beta-Sr2SiO4 in P21/c, (001) facet, atoms: as cut by band alignment in G0W0 (on r2SCAN's bands) => ionisation energy by G0W0 5.78 eV, electron affinity by G0W0 -1.80 eV
Zr5CuSn3 in P63/mcm, (10-10) facet by DFT (r2SCAN) => work function 4.32 eV
Zr2TaGe2 in P4/mbm, (211) facet by DFT (r2SCAN) => surface energy 1.95 J/m2
ScFeSi in Pnma by DFT (PBEsol) => volume 14.2 Å³/atom
Li3AgZn in P21/m, (10-1) facet by RPBE => adsorption energy of N by RPBE -0.27 eV
V2Al5Ge5 in Cmcm, (001) facet by DFT (PBEsol) => surface energy 1.12 J/m2
monoclinic RbTaO3 by DFT (r2SCAN) => volume 16.7 Å³/atom; vs experiment: volume = 16.53 Å³/atom (diffraction)
BiSc3S6 in P21/m, (101) surface by r2SCAN+rVV10 => ionization energy 5.43 eV
Ba3O2 in I41md, (110) surface by DFT (r2SCAN) => surface energy 0.26 J/m2
chalcopyrite LiInSe2 in I-42d, (110) facet by DFT (r2SCAN) => surface energy 0.46 J/m2
HfZrRu2 in Fm-3m by r2SCAN, at 300 K with vibrations => volume at 300 K with vibrations by r2SCAN 17.19 Å³ per atom
Ir3Si4 in Pnma by DFT (r2SCAN) => density 11.27 g/cm³, energy above competing phases -2 meV/atom, cohesive energy 6.43 eV/atom, states at Fermi level 0.11 per eV per atom; vs experiment: density = 11.36 g/cm³ (Rh3Si4 type, powder, X-ray density)
BaMg3Pt2 in C2/m by DFT (r2SCAN) => net moment 0.00 μB/atom
PbZr2O2 in I4/mmm, (102) facet by DFT (r2SCAN) => surface energy 1.02 J/m2
Bi3Nb12BO36 in Cm by r2SCANh => computed band gap 3.63 eV
Er2Ni3Si5 in Ibam by DFT (r2SCAN) (remark: 4f moments left out) => net moment 0.00 μB/atom